Experimentally, CrPt3 (Pm-3m) has a = 3.874 Å (quoted Cr-Cr distance along the cube edge). L12 CrPt3 [Pm-3m] was studied in r2SCAN+rVV10, where its a-axis length equals 3.880 angstrom.
Experimentally, HfN (Fm-3m) has a = 4.52 Å (fcc). Within RPBE, rock-salt hafnium nitride is found to have an a-axis length of 4.574 angstrom.
When LaOs4Sb12 (Im-3) is measured, a = 9.308 Å. filled skutterudite LaOs4Sb12 was studied in HSEsol, where its a-axis length equals 9.245 angstrom.
In the lab, Bi7 F11 O5 (C2) shows a = 13.524, b = 5.529, c = 9.189 Å (293 K, powder X-ray diffraction, on the paper's own axes). Bi7 F11 O5 [C2, #5] was studied in B3LYP (remark: it relaxed far from the starting structure), where its a-axis length equals 13.688 angstrom, its b-axis lattice constant equals 5.701 angstrom, its c-axis lattice parameter equals 9.316 angstrom and its unit-cell angle β equals 96.25 deg.
Experimentally, InGaO3 (P63/mmc) has a = 3.31, c = 12.039 Å (database record of J. Inorg. Nucl. Chem. 30). InGaO3 II was studied in rev-vdW-DF2, where its a-axis length equals 3.346 angstrom and its c-axis lattice parameter equals 12.147 angstrom.
Within PBE+U, Li2 Mo2 O11 Se2 [Pmn21, #31] is found to have an a-axis length of 8.426 angstrom, a b-axis lattice constant of 17.011 angstrom and a c-axis lattice parameter of 19.646 angstrom.
When Na2O2 (P-62m) is measured, a = 6.22, c = 4.47 Å (hexagonal). sodium peroxide [P-62m, #189] was studied in PBE0, where its a-axis length equals 6.182 angstrom and its c-axis lattice parameter equals 4.451 angstrom.
N8 Si5 Sr2 [Pmn21, #31] was studied in revPBE, where its a-axis length equals 5.780 angstrom, its b-axis lattice constant equals 6.913 angstrom and its c-axis lattice parameter equals 9.453 angstrom.
Experiment gives PbHfO3 (Pbam) a = 5.856, b = 11.729, c = 8.212 Å (100 K, diffraction, on the paper's own axes). Within r²SCAN, lead hafnate [Pbam, #55] is found to have an a-axis length of 5.861 angstrom, a b-axis lattice constant of 11.726 angstrom and a c-axis lattice parameter of 8.186 angstrom.
As measured, Cu2ZnSnSe4 (I-42m) has a = 5.688, c = 11.341 Å (stannite, 300 K). CZTSe [I-42m, #121] was studied in HSE06+D3, where its a-axis length equals 5.623 angstrom and its c-axis lattice parameter equals 11.315 angstrom.
Measurements on ZrAl3 (I4/mmm) find a = 4.01, c = 17.29 Å (ZrAl3 type (D0_23)). Within r²SCAN, tetragonal zirconium trialuminide is found to have an a-axis length of 3.999 angstrom and a c-axis lattice parameter of 17.212 angstrom.
Experimentally, SrCrO4 (P21/c) has a = 7.065, b = 7.376, c = 6.741 Å (monazite-type, P21/n setting, powder XRD, on the paper's own axes). Within RPBE, monazite-type strontium chromate is found to have an a-axis length of 6.944 angstrom, a b-axis lattice constant of 7.627 angstrom, a c-axis lattice parameter of 8.864 angstrom and a unit-cell angle β of 125.73 deg.